Computed values

Compound & Symmetry & Method & Mean atomic volume [Å³/atom] & observed \\
\hline
CsTi2CP & P4mm, #99 & r2SCAN & 25 & - \\
BaCuP & P63/mmc, #194 & PET-OMat-S (machine-learned potential) & 24 & - \\
TaNb & Cmmm & PBEsol & 18 & - \\
LiZn & Fd-3m, #227 & LDA & 13 & volume 15.14 Å³/atom (diffraction) \\
Fe2CoPd & P4/mmm, #123 & PBEsol & 12 & - \\
TaWS3Se & C2/m, #12 & r2SCAN+rVV10 & 20 & - \\
Hf2Zr2TaNbN6 & Amm2, #38 & MACE-MPA-0 (machine-learned potential) & 12 & - \\
α-CsPbBr3 & - & SCAN & 41 & volume 40.45 Å³/atom (diffraction) \\
Cs3RbPt2Cl12 & P-4m2, #115 & r2SCAN & 30 & - \\
MgZn2Al2Si3N8 & Pm, #6 & SevenNet-l3i5 (machine-learned potential) & 11 & - \\
Sb2SSeTe & R3m, #160 & PBE+D3(BJ) & 27 & - \\
BeAlCo2 & Fm-3m, #225 & PBEsol & 10 & - \\
Ge2SbAlS5 & P3m1, #156 & rev-vdW-DF2 & 21 & - \\
ordered Sc0.25Al0.75N & Pm-3m, #221 & r2SCAN & 9 & - \\
Al3PAsSb & Imm2 & PBE & 25 & - \\
half-Heusler TaFeSb & F-43m & r2SCAN & 17 & - \\
HfVSi4 & Amm2 & PBE & 15 & - \\
SnGe2SiO8 & P2/m, #10 & MACE-MPA-0 (machine-learned potential) & 10 & - \\
TiNbCo6 & P4/mmm, #123 & PBEsol & 11 & - \\
ordered AlTe0.5Se0.5 & R3m, #160 & MACE-MPA-0+D3(BJ) (machine-learned potential) & 27 & - \\
NiAs-type CrTe & P63/mmc, #194 & PBEsol & 21 & volume 21.31 Å³/atom (diffraction) \\
Sc2AlInN4 & Cm, #8 & MACE-MPA-0 (machine-learned potential) & 11 & - \\
ordered HfS0.5Se1.5 & P-3m1, #164 & PBE+D3(BJ) & 24 & - \\
Zn3CdGe2Si2O12 & P1, #1 & MACE-MPA-0 (machine-learned potential) & 9 & - \\